Simulation summary

ScHfIr2 in Fm-3m by SOGGA11 -> cell volume per atom 17.4 A^3/atom
LaHfIr2 in P4/mmm by PET-OMat-S (machine-learned potential) -> elastic tensor component C44 30.57 GPa, VRH Poisson's ratio 0.359, speed of sound (longitudinal, polycrystalline) 3.708 km s⁻¹, isotropic aggregate VS 1.739 km s⁻¹, elastic Debye temperature θD 214.4 K
Al2Y in I4/mmm by DFT-HSE06 -> computed energy gap 0.00 eV [measured: Al2Y (Fd-3m): band gap = 0 eV (a metal, no gap)]
BaMg2As2O8 in R-3 by DFT (LDA) -> mh* (harmonic average over directions) 1.871 m0
TaIrCu in Imm2 by DFT-PBEsol -> formation enthalpy -0.35 eV per atom
MgCN2 in R-3m, +1% biaxial strain in the (11-20) plane, other dimensions held by HSE12s -> computed direct gap Eg,dir 5.919 eV
Mg2Cd2HgSe5 in Imm2 by DFT-PBEsol -> formation enthalpy -0.75 eV per atom
CuSnBi in F-43m by DFT-HSE06 -> cell volume per atom 24.5 A^3/atom
Cu2In in C2/c, biaxial ε∥ = +1.2%, (010) plane by DFT-HSE06 -> N(E) within ~0.2 eV of EF 0.250 states/eV per atom, total energy per atom referenced to zero strain 1.747 meV per atom, mean in-plane stress σ∥ (positive = tensile) 1.471 GPa
CrPt4 in I4/m by DFT-PBEsol (remark: not the ground state) -> formation enthalpy -0.13 eV per atom
WC-type NbN in P-6m2 by AM05 -> cell volume per atom 10.7 A^3/atom [measured: volume = 10.44 Å³/atom (diffraction)]
InAl3P2As2 in Cm by DFT (LDA) -> cell volume per atom 22.3 A^3/atom
MgTiIrZn in F-43m by DFT-PBEsol -> resistivity ρ at 300 K 41.1 uOhm cm
Y4RuNi3 in P4/mmm by PET-OMat-S (machine-learned potential) -> min. optical phonon freq. at Γ (imag. as negative) 47.29 1/cm
cesium nitrate (CsNO3) in Pmmn, biaxial ε∥ = +1%, (100) plane by DFT-HSE06 -> computed energy gap 5.21 eV
Mg2Hg2Zn3Te7 in R3m by DFT-HSE06 -> min. optical phonon freq. at Γ (imag. as negative) 15.90 1/cm
InGa3P3Bi in R3m by DFT-PBEsol -> N(E) within ~0.2 eV of EF 0.110 states/eV per atom
Cs2BaZn2Se3S in Cm by DFT-HSE06 -> computed direct gap Eg,dir 2.587 eV
Ti4Pt4Pb3Si in Amm2, keeping the Ti4Pt4Ge3Si lattice by DFT-r2SCAN -> computed direct gap Eg,dir 0.862 eV
Sc2InBN4 in Pm by DFT-r2SCAN -> cell volume per atom 12.4 A^3/atom
CaMg5As4 in P-3m1 by DFT-r2SCAN -> unit-cell parameter a 4.301 Å, lattice parameter c 13.85 Å, crystal density 3.452 g cm⁻³, mean distance to the closest neighbouring atom 2.694 Å
CdHg2Zn2Se5 in I-4m2, -1% biaxial strain in the (001) plane by DFT-r2SCAN -> unit-cell parameter a 4.152 Å, lattice parameter c 30.55 Å, crystal density 6.554 g cm⁻³, mean distance to the closest neighbouring atom 2.557 Å, shortest Hg–neighbor distance in the first coordination shell 2.658 Å, first-shell Hg bond distance (max.) 2.660 Å
β-gallium(II) sulfide, +2.25% [1-100]/[11-20] shear strain by rVV10 (remark: without LO-TO splitting) -> highest-frequency Γ mode without LO–TO splitting 343 1/cm [measured: unstrained GaS (β, P63/mmc): highest zone-centre phonon = 360.6 cm⁻¹ (single crystal, 298 K, A1g, highest Raman-active mode, Raman scattering)]
Ag2GaSn in P4/mmm by DFT (LDA) -> cell volume per atom 18.2 A^3/atom